First-principles data

DFT (PBEsol) gives CsCl-type CoSi (Pm-3m) (-0.75% biaxial strain in the (001) plane) an atomic volume of 10.5 Å3/atom.
DFT (PBEsol) predicts that hexagonal AgP$_2$Sr$_2$Zn (#187) has an atomic volume of 22.3 Å3/atom.
DFT (PBEsol) predicts that rhombohedral Al$_5$As$_5$Bi$_2$Ga$_2$ (#160) has an atomic volume of 25.1 Å3/atom.
r2SCAN meta-GGA gives Mo2CoB2 (Immm) an atomic volume of 10.1 Å3/atom.
optB88-vdW gives hexagonal Ba$_2$Ir (#186) (remark: doubtful: it relaxed to a cell whose proportions differ from the given one's by over 8%) an atomic volume of 40.7 Å3/atom.
r2SCAN meta-GGA predicts that monoclinic Li$_2$O$_4$Rb$_2$Th (#12) has an atomic volume of 16.1 Å3/atom.
r2SCAN meta-GGA gives trigonal Li$_2$NaP$_2$Y (#164) an atomic volume of 17.5 Å3/atom.
BEEF-vdW gives FeCo2Al4 (I4/mmm) an atomic volume of 13.2 Å3/atom.
DFT (PBEsol) predicts that full-Heusler TaFe2Al (Fm-3m) has an atomic volume of 12.5 Å3/atom.
optB88-vdW predicts that TiNbVW (F-43m) (+0.75% biaxial strain in the (001) plane) has an atomic volume of 16.1 Å3/atom.
optPBE-vdW predicts that Hf4C3O (Cmmm) has an atomic volume of 12.5 Å3/atom.
DFT (PBEsol) predicts that tetragonal Pb$_3$SeSnTe$_3$ (#123) has an atomic volume of 31.6 Å3/atom.
DFT (PBEsol) predicts that In2GaAl3Sb6 (P-4m2) has an atomic volume of 30.8 Å3/atom.
HSE06 hybrid DFT gives orthorhombic FeRuTaZn (#44) (remark: doubtful: it relaxed to a cell whose proportions differ from the given one's by over 8%) an atomic volume of 14.3 Å3/atom.
HISS predicts that orthorhombic BiInSb$_2$Te$_6$ (#44) has an atomic volume of 31.8 Å3/atom.
PET-MAD-S 1.6 (machine-learned potential) predicts that orthorhombic Hf$_2$Mg$_3$Sc$_6$Ti (#65) has an atomic volume of 23.2 Å3/atom.
PET-OMat-S (machine-learned potential) gives trigonal S$_2$SeTe$_3$Zn$_6$ (#156) an atomic volume of 25.4 Å3/atom.
r2SCAN meta-GGA predicts that WCr2 (Fd-3m) has an atomic volume of 12.9 Å3/atom.
GAM predicts that MnTe (Cmc21) has an atomic volume of 34.2 Å3/atom. Experimentally, MnTe (P63/mmc) has a volume of 25.25 Å³/atom (diffraction).
DFT-LDA gives hexagonal AuO$_2$Rh (#194) an atomic volume of 12.3 Å3/atom.
r2SCAN+rVV10 predicts that monoclinic MgO$_8$P$_2$Si (#12) has an atomic volume of 9.8 Å3/atom.
DFT-LDA predicts that cubic GeO$_5$Sr$_3$ (#215) (pressurized to 15 GPa) has an atomic volume of 14.1 Å3/atom.
DFT (PBEsol) predicts that rhombohedral B$_7$Bi$_3$P$_2$Sb$_2$ (#160) has an atomic volume of 17.0 Å3/atom.
DFT (PBEsol) gives monoclinic Nb$_2$O$_5$ (#12) an atomic volume of 17.7 Å3/atom. Measurements on Nb2O5 (C2/m) find a volume of 14.64 Å³/atom (diffraction).
MS1 predicts that tetragonal HgNa$_2$S$_4$Si (#121) has an atomic volume of 24.4 Å3/atom.
HSE06 hybrid DFT gives cubic NiSi$_2$ (#225) an atomic volume of 13.0 Å3/atom. Experiment gives it a volume of 13.17 Å³/atom (diffraction).
r2SCAN meta-GGA gives monoclinic Hg$_2$MnS$_2$Se$_2$Zn (#8) (remark: not the ground state) an atomic volume of 24.8 Å3/atom.
DFT (PBEsol) gives trigonal La$_3$LuO$_6$ (#156) an atomic volume of 15.1 Å3/atom.
HSE06 hybrid DFT gives tetragonal AgCuLa (#129) an atomic volume of 23.3 Å3/atom.
mBEEF predicts that cubic AlIr$_2$Ti (#225) has an atomic volume of 14.0 Å3/atom.
PET-OMat-S (machine-learned potential) gives orthorhombic As$_4$IrNiRu$_2$Sr$_2$ (#21) ((010) biaxial strain, ε = -3.6%) an atomic volume of 19.6 Å3/atom.
DFT-LDA gives monoclinic As$_4$GaIn$_3$ (#10) (pressurized to 6 GPa) an atomic volume of 20.1 Å3/atom.